Simulation summary

crystal & space group & system & functional & remark & result & measured \\
\hline
ordered Ge1.5Si1.5N4 & No. 9 & at 5 GPa & r2SCAN+D3(BJ) & - & average electron effective mass 0.40 m_e & - \\
CoRh & No. 156 & P3m1 order with 12% unlike pairs & MACE-MPA-0 (machine-learned potential) & - & ΔE_f 0.1 eV per atom & - \\
Mn3Co3Ga2N2 & Pmmm & - & GGA-PBEsol & - & net magnetic moment μ 0.2 Bohr magnetons per atom & - \\
β-zinc pyrophosphate & - & - & r²SCAN & - & volume per atom 11 Å³/atom & Zn2P2O7 (C2/c): volume = 10.96 Å³/atom (diffraction) \\
proustite (silver thioarsenite) & - & - & GGA-PBEsol & - & volume per atom 20 Å³/atom & volume = 20.83 Å³/atom (35 K, diffraction) \\
ordered InP0.25As0.25Sb0.5 & No. 82 & -1.5% biaxial strain in the (001) plane & PET-OMat-S (machine-learned potential) & - & energy relative to the unstrained structure 2.812 meV per atom; average of the two in-plane principal stresses (tension taken as positive) -0.962 GPa & - \\
orthorhombic bismuth niobate & - & - & GGA-PBE & doubtful: it includes the strain energy of another functional's geometry & E − E(P-4m2) -266.6 meV per atom & - \\
niobium nitride & No. 225 & - & PET-MAD-S 1.6 (machine-learned potential) & without LO-TO splitting & highest-frequency Γ mode without LO–TO splitting 374 cm-1 & - \\
L12 Cu3Au & - & +2% uniaxial strain along [001] & CHGNet 0.3.0 (machine-learned potential) & without LO-TO splitting & highest-frequency Γ mode without LO–TO splitting 184 cm-1 & - \\
Cd2Sb2Te5 & No. 164 & +0.75% uniaxial strain along [11-20] & PBE+D4 & - & calculated VBM–CBM gap 0.0 eV & - \\
ordered Mg0.8Zn0.2O & No. 166 & - & vdW-DF-cx & - & average electron effective mass 0.35 m_e & - \\
SiWO5 & No. 107 & - & GGA-PBE & doubtful & average electron effective mass 1.10 m_e & - \\
GaIn2PAs2 & No. 71 & at 4 GPa & WC & - & electronic density of states near the Fermi level (within about 0.2 eV) 0.505 states/eV per atom & - \\
Sc2BaSi2O8 & No. 165 & - & PW91 & doubtful: it includes the strain energy of another functional's geometry & ΔE_f -3.2 eV per atom & - \\
Pd6GeBi & No. 166 & +3% biaxial strain in the (0001) plane & r²SCAN & - & calculated VBM–CBM gap 0.0 eV & - \\
SbTaCl8 & Cmmm & at 1 GPa & PBE+D3(BJ) & - & calculated smallest direct gap 1.145 eV & - \\
c-silicon & - & - & r²SCAN & - & calculated VBM–CBM gap 0.8 eV & band gap = 1.1 eV (diamond cubic) \\
ordered Rb0.5Li0.5Au & No. 123 & at 8 GPa & r²SCAN & - & calculated VBM–CBM gap 0.0 eV & - \\
C & Fd-3m & at 8 GPa & PET-MAD-S 1.6 (machine-learned potential) & - & volume per atom 6 Å³/atom & C (Fd-3m) at ambient pressure: volume = 5.67 Å³/atom (293 K, diffraction) \\
MnCr2Cu3O6 & No. 12 & - & PBE+U & - & net magnetic moment μ 0.8 Bohr magnetons per atom & - \\
Sn2Zn3Pt3 & No. 25 & - & r²SCAN & - & electronic density of states near the Fermi level (within about 0.2 eV) 0.285 states/eV per atom & - \\
ordered In0.5Ga0.5Sb & No. 166 & - & PET-MAD-S 1.6 (machine-learned potential) & - & Voigt–Reuss–Hill shear modulus 22.90 GPa; modulus of elasticity (Hill average) 60.11 GPa; C11 81.63 GPa; C12 32.24 GPa; C13 45.90 GPa; C33 68.98 GPa & - \\
Li8VO6 & R-3 & +2.25% biaxial strain in the (0001) plane, other dimensions held & GGA-PBE & - & largest atomic spin magnetic moment 1.076 Bohr magnetons & - \\
NbW2Mo3 & Cmm2 & -3% biaxial strain in the (010) plane & r²SCAN & - & unit-cell parameter a 3.082 angstrom; lattice parameter b 4.624 angstrom; c-axis lattice parameter 13.11 angstrom; mass density 13.31 g cm⁻³; ⟨d_NN⟩ 2.655 angstrom; min. Mo–1NN distance 2.626 angstrom & - \\
HfMgSi2O7 & No. 5 & -3% uniaxial strain along [010] & GGA-PBE & - & longest center-to-vertex distance in the Hf coordination polyhedron 2.142 angstrom; average transverse strain 0.886 % & - \\
Sn2SSe3 & - & sheet & HSE06 & - & calculated smallest direct gap 1.636 eV & - \\
PdNiSi2 & Pmn21 & -3% biaxial strain in the (100) plane, other dimensions held & PET-MAD-S 1.6 (machine-learned potential) & - & energy relative to the unstrained structure 29.80 meV per atom; average of the two in-plane principal stresses (tension taken as positive) -12.53 GPa & - \\
Au2Pt3Ag & No. 5 & - & GGA-PBEsol & - & volume per atom 16 Å³/atom & - \\
SnTiS4 & No. 164 & +0.8% biaxial strain in the (0001) plane & LDA & - & calculated VBM–CBM gap 0.0 eV & - \\
RuO2 & P42/mnm & - & WC & - & volume per atom 10 Å³/atom & volume = 10.46 Å³/atom (diffraction) \\
Pb3SiGe4 & P-43m & - & LDA & - & volume per atom 28 Å³/atom & - \\
ZnCaO2 & No. 115 & -1.5% biaxial strain in the (001) plane & MACE-MPA-0+D3(BJ) (machine-learned potential) & - & minimum optical phonon frequency ω_min at the Γ point (imaginary modes negative) 193.6 cm-1 & - \\